DFT results

tetragonal Li10SiP2Se12 [P42mc], under uniaxial strain of +1% in the [100] direction, other dimensions fixed
functional: PBEsol
calculated bandgap energy: 1.27 eV

trigonal W2MoS2Se2Te2 [P3m1], (0001) in-plane biaxial strain of +3%, no out-of-plane cell relaxation
functional: rev-vdW-DF2
energy difference ΔE with respect to the unstrained lattice: 24.35 meV per atom
avg. in-plane stress (+ = tension): 5.689 GPa

C4H12Br6O4Ta2 [P-1], -3% biaxial strain in the (001) plane
functional: DD-RSH-CAM
calculated lowest direct bandgap: 5.019 eV

tetragonal Hf3Sc3Ru4Ir2 [P4/mmm]
functional: PBEsol
elastic stiffness c33: 347.4 GPa
elastic stiffness c44: 83.37 GPa
polycrystalline Poisson's ratio ν (Hill average): 0.300
longitudinal sound velocity vl (polycrystalline): 5.050 km s⁻¹
shear sound speed (polycrystalline): 2.698 km s⁻¹
Debye temperature ΘD from the average sound velocity: 353.7 K

C24H56BiI9N4 [P-1]
functional: HSE06
calculated lowest direct bandgap: 2.803 eV
experiment: optical gap = 1.58 eV (absorption onset)

X2-yttrium orthosilicate [C2/c], biaxially strained by +0.5% in the (010) plane
functional: HSE06
calculated bandgap energy: 6.49 eV
experiment: unstrained Y2SiO5 (C2/c): optical gap = 6.69 eV (8 K)

monoclinic Ti2P2O9 [P21/c], ε_[010] = -1.6%, uniaxial
functional: HSE06
mean atomic volume: 15.2 Å³/atom
experiment: unstrained Ti2P2O9 (P-1): volume = 14.88 Å³/atom (diffraction)

orthorhombic TiMoAs2 [Pmc21], under uniaxial strain of +2% in the [001] direction, other dimensions fixed
functional: r2SCAN
density of electronic states g(E) within roughly 0.2 eV on either side of the Fermi level: 0.430 states/eV per atom
energy difference ΔE with respect to the unstrained lattice: 4.245 meV per atom
uniaxial stress (+ tensile, − compressive): 4.230 GPa

orthorhombic W3Ru3AgAl [Pmm2]
functional: HSE06
calculated bandgap energy: 0.00 eV

orthorhombic nickel digermanide [Cmce], (010) in-plane biaxial strain of +2%, no out-of-plane cell relaxation
functional: r2SCAN
average nearest-neighbour interatomic distance: 2.516 Å
distance from germanium to the closest atom in its first coordination shell: 2.512 Å
maximum first-shell bond length around germanium: 3.117 Å

hexagonal SrRhO3 [P63/mmc]
functional: WC
formation enthalpy: -1.63 eV per atom

orthorhombic NbW3S4Se4 [Imm2], ε_[001] = +1%, uniaxial
functional: GFN1-xTB (tight binding)
density of electronic states g(E) within roughly 0.4 eV on either side of the Fermi level: 0.383 states/eV per atom
energy difference ΔE with respect to the unstrained lattice: 0.889 meV per atom
uniaxial stress (+ tensile, − compressive): 1.552 GPa

MgV3Fe8 [R3m]
functional: PBEsol
remark: doubtful
mean atomic volume: 11.7 Å³/atom

hexagonal Ti2SnN [P63/mmc], (0001) in-plane biaxial strain of +2%, no out-of-plane cell relaxation
functional: AM05
density of electronic states g(E) within roughly 0.2 eV on either side of the Fermi level: 0.708 states/eV per atom

monoclinic Pd8SbP2 [C2/m], (100) in-plane biaxial strain of +1.5%, no out-of-plane cell relaxation
functional: HSE06
density of electronic states g(E) within roughly 0.4 eV on either side of the Fermi level: 0.309 states/eV per atom

orthorhombic Mg5Co6Al [Immm]
functional: PBEsol
remark: without LO-TO splitting
highest Γ-point phonon frequency: 359 cm^-1

triclinic Rb2BaZn2S4 [P-1], P-1 atomic arrangement with 50% mixed pairs
functional: HSE06
calculated bandgap energy: 2.98 eV

tetragonal Cu8Ge [I4/mmm]
functional: PBEsol
formation enthalpy: -0.02 eV per atom

trigonal Mg2CdZnS4 [P3m1]
functional: HSE06
a-axis length: 4.001 Å
unit-cell parameter c: 26.14 Å
calculated density: 3.250 g/cc
average nearest-neighbour interatomic distance: 2.427 Å
distance from zinc to the closest atom in its first coordination shell: 2.348 Å
maximum first-shell bond length around zinc: 2.420 Å

tetragonal PuOs2Si2 [I4/mmm]
functional: mBEEF
remark: doubtful: it includes the strain energy of another functional's geometry
formation enthalpy: -0.54 eV per atom

rhombohedral KNa2YCl6 [R3], biaxially strained by +1.5% in the (0001) plane
functional: MN12-SX
calculated lowest direct bandgap: 6.104 eV

Sr3RuFe2Se9 [P-3m1]
functional: SCAN+rVV10
remark: doubtful: it includes the strain energy of another functional's geometry
formation enthalpy: -0.77 eV per atom

tetragonal Ta5Nb4 [I4/mmm]
functional: PET-OMat-S (machine-learned potential)
elastic stiffness c44: 13.68 GPa
polycrystalline Poisson's ratio ν (Hill average): 0.445
longitudinal sound velocity vl (polycrystalline): 3.986 km s⁻¹
shear sound speed (polycrystalline): 1.252 km s⁻¹
Debye temperature ΘD from the average sound velocity: 161.2 K

cubic CsNa2As [Fm-3m]
functional: evGW0@r2SCAN
calculated bandgap energy: 1.77 eV